{"compound": "Si₇Ge", "space_group": "Cm", "system": "neutral vacant Si site (Va_{Si}) (site 7 of 7), supercell of 32 atoms, under germanium-rich conditions", "method": "PBEsol", "remark": "doubtful: the cell, or its vacuum, may be too small for this result", "defect formation energy [eV]": 2.7}
{"compound": "Al₄W", "space_group": "I4/m", "system": "(110)-oriented surface, 13.9 Å slab", "method": "WC", "density of states within about 0.2 eV of the Fermi level [states/eV per atom]": 0.584}
{"compound": "MoP", "space_group": "P-6m2", "system": "(11-20) surface, 4.8 Å film", "method": "rev-vdW-DF2", "work function [eV]": 5.0}
{"compound": "Pd₂TeSe₂S", "system": "sheet", "method": "PBE", "energy of mixing from Pd2TeSe3 and Pd2TeS3 as such sheets [meV/atom]": 8.612}
{"compound": "CdCl₂ (cadmium(II) chloride)", "space_group": "R3̄m", "method": "HSE06+D3(BJ)", "theoretical smallest direct gap [eV]": 5.064, "expt.": "band gap = 6.4 eV (single crystal, near-normal-incidence reflectance)"}
{"compound": "Pb2Bi2Fe2ZrTiO12", "space_group": "C2", "method": "BLYP", "remark": "not the ground state", "net moment [μB per atom]": 0.5}
{"compound": "Ge₂Bi₃SbTe₈", "space_group": "Pm", "method": "rev-vdW-DF2", "hole mass (harmonic mean over directions) [m_e]": 0.084}
{"compound": "GeSiN₂O", "space_group": "Cm", "system": "(010)-oriented surface, 6.0 Å slab", "method": "PBE", "ionization potential [eV]": 6.6}
{"compound": "PtSn₂SSe₅", "space_group": "Cm", "system": "sheet, 1L", "method": "r2SCAN+D3(BJ)", "cleavage energy [J/m²]": 0.3}
{"compound": "beta-trisilicon tetranitride", "system": "O replacing N (O_{N}) (site 1 of 2), 1 of 16 replaced", "method": "PBEsol", "remark": "doubtful", "theoretical widest gap near the Fermi level [eV]": 3.881, "expt.": "undoped Si3N4 (amorphous): band gap = 5.0 eV (stoichiometric)"}
{"compound": "Sn₂Au₇Rb₂Cs₂", "space_group": "R3m", "method": "r2SCAN", "energy of formation [eV per atom]": -0.4}
{"compound": "Zr₂HfCN₂", "space_group": "Imm2", "system": "(010)-oriented surface, 6.9 Å slab", "method": "PBE", "density of states within about 0.2 eV of the Fermi level [states/eV per atom]": 0.298}
{"compound": "Al2AsSb", "space_group": "P3m1", "system": "neutral As interstitial, 48-atom cell", "method": "HSE06", "theoretical gap between filled and empty levels [eV]": 0.000}
{"compound": "AlN (aluminium nitride)", "system": "(110) film, approximately 9 Å thick, with Ga on the outermost Al sites", "method": "PBE+D3", "ionization potential [eV]": 4.6}
{"compound": "W₂Ti", "space_group": "P3̄m1", "system": "(0001)-oriented surface, 11.0 Å slab", "method": "LDA", "remark": "doubtful: it includes the strain energy of another functional's geometry", "surface energy [J/m²]": 4.3}
{"compound": "IrCo2Ni3Al6", "space_group": "I4/mmm", "method": "LAK", "density of states within about 0.4 eV of the Fermi level [states/eV per atom]": 0.292, "spin polarisation near the Fermi level [%]": 12.15, "largest spin moment on one atom [μB]": 1.239}